{"formula": "HfPd6Zn", "sg": "P4/mmm", "xc": "r²SCAN", "heat of formation [eV per atom]": -0.6}
{"formula": "tetragonal AcLaLi2F8", "sg": "I-4, #82", "xc": "r²SCAN", "volume per atom [Å3/atom]": 14}
{"formula": "C8H12ClNO2", "sg": "Cc", "xc": "r²SCAN+rVV10", "heat of formation [eV per atom]": -0.4}
{"formula": "Hf2Ni3Zn2", "sg": "R-3m", "xc": "r²SCAN", "Bader partial charge averaged over Hf sites [e]": 1.56, "Bader partial charge averaged over Ni sites [e]": -0.97, "Bader partial charge averaged over Zn sites [e]": -0.10}
{"formula": "monoclinic NaCrO5P", "sg": "C2/c, #15", "xc": "r²SCAN+U", "heat of formation [eV per atom]": -2.4}
{"formula": "tetragonal Fe2BaSe4", "sg": "I4/m, #87", "xc": "r²SCAN", "highest spin moment in any atom-centred sphere [μ_B]": 3.27, "experimental value": "ordered moment = 2.09 μB (for Fe, 2 K, neutron powder diffraction)"}
{"formula": "orthorhombic NbO2F5", "sg": "Imm2, #44", "xc": "r²SCAN+rVV10", "distance to the convex hull [meV per atom]": 67, "atomisation energy per atom [eV per atom]": 4.58, "D_calc [g cm⁻³]": 3.03}
{"formula": "trigonal Ga2InCsCl8", "sg": "P-3, #147", "xc": "r²SCAN+rVV10", "m*_DOS (electrons) [m_e]": 0.58, "effective density of states in the conduction band at room temperature [cm^-3]": 1.1e+19, "energy difference between the first and second conduction bands [eV]": 0.66, "effective mass of holes [m_e]": 4.7, "density-of-states mass m_d* for holes [m_e]": 9.5, "N_v at room temperature [cm^-3]": 7.4e+20}